formula	space group	system	theory	mean atomic volume [A^3/atom]	experiment
Cu2O	Pn-3m	-	SCAN	12.7	volume 12.96 Å³/atom (diffraction)
C6Ca	Pm-3m	-	MACE-MPA-0 (machine-learned potential)	7.2	-
Cd3STe2	I-4m2	-	DFT (PBEsol)	30.8	-
AsBGaSb	R3m	-	DFT-LDA	19.8	-
LiPdGa2	Fm-3m	-	PET-OMAD-S (machine-learned potential)	14.1	volume 13.87 Å³/atom (diffraction)
GaGeHSr	P3m1	+1.5% biaxial strain parallel to (0001)	WC	19.1	-
AgCuIrRh	P3m1	-	optB88-vdW	14.7	-
LiI	Fm-3m	-	LAK	28.5	volume 27.00 Å³/atom (diffraction)
TiNbC2	P4/mmm	-	DFT (PBEsol)	10.5	-
Na	Im-3m	-1% biaxial strain parallel to (110)	PET-MAD-S 1.6 (machine-learned potential)	37.1	unstrained Na (Im-3m): volume 39.49 Å³/atom (293 K, diffraction)
cubic CdTe	F-43m	at 4 GPa	Stillinger-Weber (force field)	30.5	CdTe (F-43m) at ambient pressure: volume 34.01 Å³/atom (diffraction)
BN	P-6m2	WC-type input structure	GFN1-xTB (tight binding)	6.1	BN (F-43m): volume 5.91 Å³/atom (diffraction)
AuAgCd2	Fm-3m	-	PET-OMAD-S (machine-learned potential)	18.1	volume 18.35 Å³/atom (diffraction)
Al3AsSb2	P3m1	-	DFT (PBEsol)	27.1	-
AgBiCl6K2	Fm-3m	-	DFT (PBEsol)	29.7	-
fcc Au	-	+1.5% biaxial strain parallel to (110)	EAM (force field)	17.2	unstrained Au (Fm-3m): volume 16.88 Å³/atom (293 K, diffraction)
PbSn3Te4	Pm-3m	-	DFT (PBEsol)	31.5	-
zinc-blende SZn	F-43m	+1% biaxial strain parallel to (001)	MACE-MPA-0 (machine-learned potential)	20.4	unstrained SZn (F-43m): volume 20.51 Å³/atom (diffraction)
Pd	Fm-3m	-	DFT (PBEsol)	14.5	volume 14.75 Å³/atom (diffraction)
CsCl-type RuTi	-	-	PET-OMAD-S (machine-learned potential)	14.1	volume 14.42 Å³/atom (diffraction)
Cu	Fm-3m	-	DFT (PBE)	12.0	volume 11.60 Å³/atom (diffraction)
rhombohedral Sb	R-3m	-0.75% biaxial strain parallel to (10-10)	PET-MAD-S 1.6 (machine-learned potential)	31.4	unstrained Sb (R-3m): volume 29.99 Å³/atom (78 K, diffraction)
C15 LaNi2	Fd-3m	-	r2SCAN meta-GGA	16.3	volume 15.86 Å³/atom (diffraction)
B2C2Y	P4/mbm	-	r2SCAN meta-GGA	10.2	-